compound & symmetry & system & theory & remark & result & measured \\
\hline
rhombohedral AgNbS$_{3}$ & R3 & R3-type order, 50% pairs of dissimilar atoms & DFT (r2SCAN) & - & volume 21 Å³ per atom & - \\
MoSSe & - & free-standing 2D crystal & PET-OMAD-S (machine-learned potential) & - & mean in-plane Young's modulus of the sheet 112.2 N/m & - \\
tetragonal BiNaO$_{6}$Ru$_{2}$ & P4mm & - & WC & - & density of states within about 0.2 eV of the Fermi level 0.545 states/eV per atom & - \\
Bi2FeAlO6 & R3 & -2% biaxial strain in the (0001) plane & PBE+U & not the ground state & largest spin moment on one atom 4.109 μB & - \\
tetragonal Ge$_{2}$Hf$_{3}$ & P4/mbm & - & DFT-PBE & - & volume 19 Å³ per atom & - \\
HfO2 & Pca21 & -1.6% uniaxial strain along [010] & HSE06@PBE & - & theoretical smallest direct gap 6.515 eV & unstrained HfO2 (monoclinic, P21/c): smallest direct gap = 5.61 eV (powder, 300 K, diffuse reflectance) \\
hexagonal BaI$_{2}$ & P-62m & - & HSE06@PBE & - & theoretical band gap 3.8 eV & - \\
hexagonal S$_{3}$Sb$_{2}$ & P6$_{1}$ & 2 GPa & DFT (LDA) & - & mean electron mass 0.81 electron masses & - \\
monoclinic NiP$_{2}$ & C2/c & - & SevenNet-l3i5 (machine-learned potential) & - & bulk modulus 125 GPa & - \\
orthorhombic Cl$_{2}$Li$_{5}$PS$_{4}$ & Amm2 & uniaxially strained by +0.75% along [010] & rev-vdW-DF2 & - & volume 19 Å³ per atom & - \\
SSn & - & free-standing 2D crystal & PET-MAD-S 1.6 (machine-learned potential) & doubtful: it relaxed to a cell whose proportions differ from the given one's by over 8% & mean in-plane Young's modulus of the sheet 21.83 N/m & - \\
Y2Sc3GaN6 & C2/m & - & DFT-PBE & - & density 5.219 g/cm³; mean distance to the nearest neighbour 2.247 Å; lattice constant a 5.730 Å; lattice constant b 9.749 Å; lattice constant c 5.678 Å; β of the conventional cell 110.7 ° & - \\
Sn3C2Ge & P3m1 & at 8 GPa & DFT-PBEsol & - & lattice constant a 3.420 Å; lattice constant c 21.03 Å; density 7.058 g/cm³; mean distance to the nearest neighbour 2.265 Å; shortest distance from Sn to its first shell of neighbours 2.111 Å; longest distance from Sn to its first shell of neighbours 3.420 Å & - \\
tetragonal PdPtTa$_{6}$ & P4/mmm & - & DFT-PBEsol & - & density of states within about 0.2 eV of the Fermi level 0.961 states/eV per atom & - \\
orthorhombic perovskite BaO$_{3}$Ti & - & uniaxially strained by +4.5% along [100] & MACE-MPA-0 (machine-learned potential) & - & volume 14 Å³ per atom & unstrained BaO3Ti (Amm2): volume = 12.87 Å³/atom (diffraction) \\
Si2CGe & Cm & - & PW91 & - & density of states within about 0.4 eV of the Fermi level 0.178 states/eV per atom & - \\
rhombohedral CuO$_{3}$Sn & R-3 & - & DFT-PBE & not the ground state & energy of formation -1.0 eV per atom & - \\
Ni2InBi & Pmn21 & +3.6% uniaxial strain along [010], other dimensions held & DFT-PBE & - & density of states within about 0.2 eV of the Fermi level 0.724 states/eV per atom; energy relative to the unstrained cell 7.365 meV/atom; uniaxial stress, positive in tension 3.337 GPa & - \\
Ge-III & - & uniaxially strained by +1.2% along [110] & DFT-PBE & - & lattice constant a 6.039 Å; lattice constant c 7.156 Å; density 5.546 g/cm³; mean distance to the nearest neighbour 2.526 Å; shortest distance from Ge to its first shell of neighbours 2.525 Å; longest distance from Ge to its first shell of neighbours 2.556 Å & Ge (γ, tP12, P43212): density = 5880 kg/m³, or 5.88 g/cm³ (metastable, decompressed from high pressure); unstrained Ge (γ-Ge, tetragonal, P43212): a = 5.93, c = 6.98 Å (decompressed from β-Ge) \\
hexagonal Hf$_{2}$N$_{4}$NbTa & P-6m2 & P-6m2-type order, 20% pairs of dissimilar atoms & DFT (r2SCAN) & - & energy of formation -1.6 eV per atom & - \\
orthorhombic Ge$_{3}$Si$_{2}$Sn & C222$_{1}$ & - & GLLB-SC & - & theoretical band gap 0.8 eV & - \\
gamma-GaSe & R3m & - & r2SCAN+D3(BJ) & - & theoretical smallest direct gap 1.440 eV & band gap = 2.0 eV \\
rhombohedral HgPbSeTe & R3m & - & HSE06@PBE & - & theoretical band gap 1.1 eV & - \\
Al3InN4 & Cm & +0.75% uniaxial strain along [010] & HSE06@PBE & - & theoretical smallest direct gap 3.522 eV & - \\
HfTi3O8 & P2/m & - & PBEsol+U & - & theoretical band gap 2.2 eV & - \\
cubic AuInLiSn & F-43m & - & DFT (r2SCAN) & - & volume 20 Å³ per atom & - \\
tetragonal MgO$_{2}$Sn & P4mm & - & DFT (LDA) & doubtful: it includes the strain energy of another functional's geometry & energy of formation -2.0 eV per atom & - \\
trigonal AlAsIn$_{2}$P$_{2}$ & P3m1 & - & MACE-MPA-0 (machine-learned potential) & - & volume 25 Å³ per atom & - \\
rhombohedral O$_{8}$RuTa$_{3}$ & R-3 & - & DFT-PBEsol & - & volume 10 Å³ per atom & - \\
trigonal CoIrRu & P3m1 & - & PW91 & not the ground state & net moment 0.4 μB per atom & - \\
rhombohedral CSi$_{3}$ & R3m & - & DFT-PBE & - & bulk modulus 95 GPa & - \\
monoclinic Ga$_{3}$N$_{7}$Sc$_{4}$ & C2/m & - & DFT (r2SCAN) & - & mean distance from the Ga site to its 6 nearest neighbours 2.164 Å & - \\